Calculated properties

Within r2SCAN with HSE06 band edges, a zinc vacancy (VZn) in orthorhombic Zn3BeO4 (space group Pmn21, No. 31) (site 2a at 0 0.15 0) is found to have a zero-phonon line for electron capture in charge state -1 of 1.81 eV, a d_FC (electron capture, initial charge state -1) of 0.78 eV, a mean phonon energy of the q → q − 1 electron-capture transition with q = -1 of 71 meV, a lower bound on the HR factor for electron capture at charge -1 of 11.0, a classical CC-diagram barrier to nonradiative electron trapping by a defect of charge -1 of 0.34 eV and a luminescence band maximum for radiative capture of an electron by the defect with charge -1 of 1.03 eV.
Within r2SCAN with HSE06 band edges, Mg on Hf's site in monoclinic HfO2 (space group P21/c) (remark: further charges may be stable) is found to have a full width at half maximum of the emission band at 300 K for electron capture at charge -1 of 0.69 eV.
O vacancy in Zr5Ti7O24 (space group Pc) (site 2a at 0.06 0.34 0.33, in the growth that favours it most) was studied in r2SCAN with HSE06 band edges (remark: further charges may be stable), where its ΔH_f (E_F = E_VBM + E_g/2) equals -0.82 eV.
tetragonal Mg2TiRh5B2(210) (space group P4/mbm, No. 127) (top layer RhB2 (out of Rh2B2), then Rh) was studied in r²SCAN, where its work function equals 4.69 eV.
trigonal Ce2N2Se(01-11) (space group P-3m1, No. 164) (top layer N, then Ce) was studied in r²SCAN, where its theoretical electronic band gap of the surface equals 1.10 eV.
Within HSE06, the (101) surface of Ba4P2O (space group I4/mmm) (ending in Ba over P, from the bulk band edges) is found to have an EA of 1.05 eV.
Y on Cd's site in CdTe (space group P6422) (in the growth that favours it most) was studied in r2SCAN+rVV10 with HSE06 band edges, where its E_f(q = +1, E_F = E_VBM) equals 0.03 eV and its E_f(q = 0, E_F = E_VBM) equals 0.95 eV.
Within r2SCAN+rVV10, hexagonal MoTe2 (space group P63mc, No. 186) is found to have an average volume per atom of 26.1 Å³/atom. In the lab, MoTe2 (P63/mmc) shows a volume of 24.96 Å³/atom (diffraction).
Within r²SCAN, La4Ni3O10 (space group I4/mmm) is found to have a d_NN(Ni–O) of 1.90 Å and a d_NN(La–O) of 2.39 Å.
Within r2SCAN with HSE06 band edges, a cobalt-on-niobium substitution (CoNb) in monoclinic LuNbO4 (space group P2/c, No. 13) (remark: further charges may be stable) is found to have a full width at half maximum of the emission band at 300 K for electron capture at charge -1 of 0.57 eV.
Within r2SCAN with HSE06 band edges, an antimony vacancy (VSb) in triclinic K2ZnSb(SH)S3 (space group P-1, No. 2) (remark: further charges may be stable) is found to have a zero-phonon line for hole capture in charge state -3 of 2.04 eV, a Franck–Condon relaxation energy on hole trapping by the -3 charge state of 0.38 eV, a mean energy of the phonons coupled to hole capture by a centre of charge -3 of 49 meV, a lower bound on the electron–phonon coupling strength (Huang–Rhys S) for hole capture at defect charge -3 of 7.7, a classical activation energy for non-radiative capture of a hole by the defect with charge -3 of 1.80 eV and an emission maximum assuming radiative hole capture by a center of charge -3 of 1.66 eV.
The (10-11) surface of TaNbInC (space group P-6m2) (ending in Nb over C) was studied in r²SCAN, where its work function equals 3.57 eV.